monoclinic CaLaAgS3 (P21/m) by DFT (PBEsol) => atomic volume 22.6 Å3/atom
tetragonal Ba2Al2O5 (I-42m) by r²SCAN+D3(BJ) => atomic volume 14.1 Å3/atom
Na2GeBr2Cl2 (Cmmm) by DFT (PBEsol) => atomic volume 26.5 Å3/atom
hexagonal HfPt2Ga (P63/mmc), -0.75% (11-20) biaxial strain by HSE06 hybrid DFT => atomic volume 16.9 Å3/atom
rhombohedral Zn2GaAl3O8 (R-3m), +2.4% (0001) biaxial strain by r2SCAN meta-GGA => atomic volume 10.0 Å3/atom
cubic Mg3CdTe4 (P-43m), [111] axis strained uniaxially by -0.5% by r2SCAN meta-GGA => atomic volume 34.0 Å3/atom
Ca4ZnCdAs4 (Cm) by PET-OMat-S (machine-learned potential) => atomic volume 25.1 Å3/atom
hexagonal Mg3Ir2RhGa3 (P-62m) by r2SCAN meta-GGA => atomic volume 15.5 Å3/atom
chalcopyrite ZnSiAs2 (I-42d), at 2 GPa by PBEsol+D3 => atomic volume 20.4 Å3/atom
rhombohedral MgLu2GeO6 (R3), +1.2% (0001) biaxial strain by SevenNet-0 (machine-learned potential) => atomic volume 11.7 Å3/atom
rhombohedral In2Ga2PAs3 (R3m), +1% (10-10) biaxial strain by DFT (PBEsol) => atomic volume 25.0 Å3/atom
tetragonal Ru2Co3Ag (P4/mmm) by MACE-MPA-0 (machine-learned potential) => atomic volume 13.1 Å3/atom
Y3Ag2Al (P-3m1) by PET-OMAD-S (machine-learned potential) => atomic volume 23.0 Å3/atom
anatase hafnium oxide, under an applied pressure of 6 GPa by PET-OMAD-S (machine-learned potential) => atomic volume 13.4 Å3/atom [lab value: HfO2 (P21/c) at ambient pressure: volume = 11.53 Å³/atom (diffraction)]
BaS (P63/mmc) by PET-OMat-S (machine-learned potential) => atomic volume 33.1 Å3/atom [lab value: BaS (Fm-3m): volume = 32.58 Å³/atom (diffraction)]
tetragonal Na4SSe (P4/mmm) by DFT-LDA => atomic volume 23.1 Å3/atom
HgZn4S4Se (R3m) by PET-OMAD-S (machine-learned potential) => atomic volume 20.9 Å3/atom
tetragonal Mg3ZnS4 (I-42m) by r2SCAN meta-GGA => atomic volume 21.9 Å3/atom
orthorhombic Ga2NSb (Pmc21), under an applied pressure of 2 GPa by r2SCAN meta-GGA => atomic volume 18.3 Å3/atom
Zn2SSe (R3m) by r2SCAN meta-GGA => atomic volume 21.1 Å3/atom
hexagonal FrLuTe2 (P63/mmc) by r²SCAN+SOC => atomic volume 39.1 Å3/atom
tetragonal AgAl3As2Te2 (P-4m2) by DFT (PBEsol) => atomic volume 26.3 Å3/atom
PdPt2Sb2 (R-3m) by DFT (PBEsol) => atomic volume 19.5 Å3/atom
alpha-silicon nitride by PET-OMat-S (machine-learned potential) => atomic volume 10.7 Å3/atom [lab value: volume = 10.49 Å³/atom (diffraction)]